Au2ScGaS4 (gold scandium gallium sulfide) [P-3m1, No. 164] by DFT-PBE => hole mass (harmonic mean over directions) 0.667 m_e, shear modulus (Hill average) 20.76 GPa, Young's modulus (Hill average) 56.33 GPa, elastic constant C11 76.90 GPa, elastic constant C12 32.64 GPa
FeNi2Ge (iron nickel germanide) [P4/mmm, No. 123], +2% (001) biaxial strain, out-of-plane dimension fixed by DFT-r2SCAN (remark: not the ground state) => net magnetic moment 0.90 μB per atom
zirconium nitride [P63/mmc, No. 194], ε_[0001] = +0.5%, uniaxial by DFT-PBEsol (remark: without LO-TO splitting) => highest zone-center phonon frequency 454 cm⁻¹
Ga4P3As [Cm] by DFT-HSE06 => theoretical band gap 2.06 eV [measured: GaP0.75As0.25 (alloy, F-43m): band gap = 2.12 eV (300 K, indirect, single-crystal epitaxial film, optical measurement)]
CdZnSn2O6 (cadmium zinc tin oxide) [R3, No. 146], +1% (10-10) biaxial strain by DFT-PBEsol => theoretical band gap 1.14 eV
Al2Ga4P5Sb [Cm, No. 8], -0.8% (010) biaxial strain by MACE-MPA-0 (machine-learned potential) => volume 21.9 Å³ per atom
KAlTe2 (potassium aluminum telluride) [P3m1, No. 156] by BLYP => volume 43.1 Å³ per atom
zincblende SiGe by DFT-PBE => lattice constant a 5.600 Å, density 3.810 g/cm³, mean distance to the nearest neighbour 2.425 Å
Zn2PBr [P3m1] by LAK (remark: doubtful) => hole mass (harmonic mean over directions) 0.313 m_e
ScSb3SeTe5 [Cm] by PBE+D3(BJ) => mean electron effective mass 0.24 electron masses
FeCuBaYO5 [P4mm, No. 99], -1.5% (001) biaxial strain by DFT-PBE (remark: doubtful) => spin polarisation near the Fermi level -17.35 %, mean in-plane stress, positive in tension -4.970 GPa
ZrMoS4 (zirconium molybdenum sulfide) [P-6m2, No. 187], ε_[0001] = -1.6%, uniaxial by PBE+D3(BJ) => lattice constant a 3.339 Å, lattice constant c 11.83 Å, density 4.587 g/cm³, mean distance to the nearest neighbour 2.483 Å, shortest distance from Zr to its first shell of neighbours 2.522 Å, longest distance from Zr to its first shell of neighbours 2.522 Å
AgNS2 [Imm2], at 4 GPa by PBE+D3(BJ) => density of states within about 0.2 eV of the Fermi level 0.462 states/eV per atom, mean Fermi velocity 4.237 10⁵ m/s
La2I3Br3 [P-6] by DFT (LDA) => hole mass (harmonic mean over directions) 0.669 m_e
intermetallic WAl [Cmmm, No. 65], in the unit cell of NbAl by DFT-r2SCAN => density of states within about 0.2 eV of the Fermi level 0.681 states/eV per atom, mean Fermi velocity 6.203 10⁵ m/s
ScB7N8 [Imm2, No. 44] by r2SCAN+rVV10 => theoretical band gap 0.00 eV
CdPb3O4 (cadmium lead oxide), freestanding sheet, biaxial in-plane strain ε = +1.6% by LDA (VWN) => theoretical smallest direct gap 1.592 eV
A15 CoV3, +1.6% (001) biaxial strain by revTPSS (remark: doubtful) => density of states within about 0.2 eV of the Fermi level 0.748 states/eV per atom
β-quartz germanium dioxide by DFT-r2SCAN => theoretical smallest direct gap 4.134 eV [measured: GeO2 (rutile, P42/mnm): band gap = 4.6 eV (single crystal, spectroscopic ellipsometry)]
MoVSi [F-43m] by DFT-PBEsol => density 6.048 g/cm³, mean distance to the nearest neighbour 2.499 Å, lattice constant a 5.771 Å, mean distance from the V site to its 8 nearest neighbours 2.499 Å
La3Sc2P5 (lanthanum scandium phosphide) [C2/m, No. 12], at 6 GPa by DFT-PBEsol => density of states within about 0.2 eV of the Fermi level 0.165 states/eV per atom
aluminum antimonide [Cmcm, No. 63] by DFT-PBE => volume 24.6 Å³ per atom [measured: AlSb (F-43m): volume = 28.86 Å³/atom (diffraction)]
B2 cesium chloride, +0.75% (111) biaxial strain by DFT-PBE => volume 37.3 Å³ per atom [measured: unstrained CsCl (Pm-3m): volume = 34.84 Å³/atom (diffraction)]
ScBi2FeO6 (scandium bismuth iron oxide) [R3, No. 146], ε_[0001] = -0.75%, uniaxial by DFT-PBEsol (remark: not the ground state) => net magnetic moment 0.50 μB per atom
γ-cobalt orthosilicate, ferromagnetic order by DFT-PBE => lattice constant a 8.157 Å, density 5.139 g/cm³, mean distance to the nearest neighbour 1.788 Å [measured: Co2SiO4 (spinel, Fd-3m): density = 5.17 g/cm³; Co2SiO4 (γ (spinel), Fd-3m): a = 8.139 Å (296 K, X-ray diffraction)]
hcp hafnium [P63/mmc, No. 194] by LDA (VWN) => density of states within about 0.2 eV of the Fermi level 0.844 states/eV per atom
Bi2MnFeO6 [R3], +1% biaxial strain in the (0001) plane by DFT-PBEsol => volume 11.8 Å³ per atom
ZnSnO3 [R3m], +2.4% biaxial strain in the (0001) plane by DFT (LDA) => energy relative to the unstrained cell 8.577 meV/atom, mean in-plane stress, positive in tension 5.217 GPa
R-phase bismuth ferrite, at 20 GPa by DFT-r2SCAN => net magnetic moment 0.00 μB per atom [measured: BiFeO3 (perovskite): saturation moment per atom = 0.01 μB (in a saturating field, 5 K, weak ferromagnetism of canted antiferromagnet, epitaxial film, SQUID magnetometry)]
trirutile magnesium antimonate, +3% (001) biaxial strain, out-of-plane dimension fixed by PBE0@PBE => theoretical band gap 3.00 eV [measured: unstrained MgSb2O6 (P42/mnm): band gap = 4.05 eV (powder, UV-vis diffuse reflectance)]
GeSi9 [R3m, No. 160] by DFT-r2SCAN => volume 20.3 Å³ per atom
zincblende silver chloride, ε_[110] = +1%, uniaxial by GFN1-xTB (tight binding) => theoretical band gap 2.64 eV [measured: unstrained AgCl (Fm-3m): band gap = 3.25 eV (4.2 K, optical absorption)]